Task: estimate the HSEsol result for NbAs (niobium monoarsenide) (No. 160).
Answer: average volume per atom 17.1 Å^3/atom
Measurements on NbAs (I41md) find a volume of 17.39 Å³/atom (diffraction).

Q: What does PET-OMat-S (machine-learned potential) give for ScHfMo<sub>4</sub> intermetallic (No. 216)?
A: The modulus of rigidity (Hill average) is 52.64 GPa, the Young's modulus (Voigt–Reuss–Hill average) is 143.7 GPa, the single-crystal elastic constant C11 is 238.4 GPa, the single-crystal elastic constant C12 is 147.6 GPa, the single-crystal elastic constant C44 is 58.12 GPa and the ν (Hill average) is 0.365.

Q: What does r2SCAN give for In<sub>2</sub>BAl<sub>2</sub>N<sub>5</sub> (No. 160)?
A: The min. optical phonon freq. at Γ (imag. as negative) is -136.8 cm^-1.

Task: estimate the PET-OMat-S (machine-learned potential) result for scandium titanium indium carbide (ScTi<sub>2</sub>InC) (No. 123).
Answer: E<sub>f</sub> -0.59 eV per atom

Task: estimate the PBEsol result for SrNiCuAl intermetallic (No. 160).
Answer: E<sub>f</sub> -0.28 eV per atom

Q: What does GW (G0W0 from r2SCAN) give for magnesium zinc oxide (Mg<sub>2</sub>ZnO<sub>3</sub>) (No. 139) (+1.2% [110] uniaxial strain)?
A: The calculated bandgap is 4.78 eV.

Q: What does r2SCAN give for Zn<sub>4</sub>SSe<sub>2</sub>Te (No. 160)?
A: The E<sub>f</sub> is -0.77 eV per atom.

Task: estimate the r2SCAN result for calcium gold oxide (CaAu<sub>2</sub>O<sub>4</sub>) (No. 88).
Answer: volumetric mass density 9.091 g cm⁻³, average nearest-neighbor distance 2.072 angstrom, lattice parameter along the a axis 6.011 angstrom, c lattice constant 10.07 angstrom and average Ca-site bond length (8 nearest neighbors) 2.502 angstrom
In the lab, it shows a = 5.987, c = 10.043 Å (single crystal, single-crystal structure refinement).

Task: estimate the PET-MAD-S 1.6 (machine-learned potential) result for rock-salt NaCl (Fm-3m).
Answer: lattice thermal conductivity (κ<sub>xx</sub> + κ<sub>yy</sub> + κ<sub>zz</sub>)/3 at 300 K 5.287 W m⁻¹ K⁻¹ and direction-averaged lattice contribution to the thermal conductivity at 300 K with every element isotopically pure 5.402 W m⁻¹ K⁻¹
When it is measured, the thermal conductivity is 6.3 W/(m K) (rock salt, 273 K, pressed at 8000 atm).

Task: estimate the PBEsol result for Y3Sc2GaN6 (C2/m).
Answer: calculated smallest valence-to-conduction band gap at the same k-point 0.433 eV

Task: estimate the rVV10 result for Ga<sub>3</sub>In<sub>3</sub>SSe<sub>5</sub> (No. 8).
Answer: bulk elastic modulus 28 GPa

Q: What does LDA give for Ni<sub>3</sub>CuPt<sub>2</sub> intermetallic (No. 12)?
A: The calculated bandgap is 0.00 eV.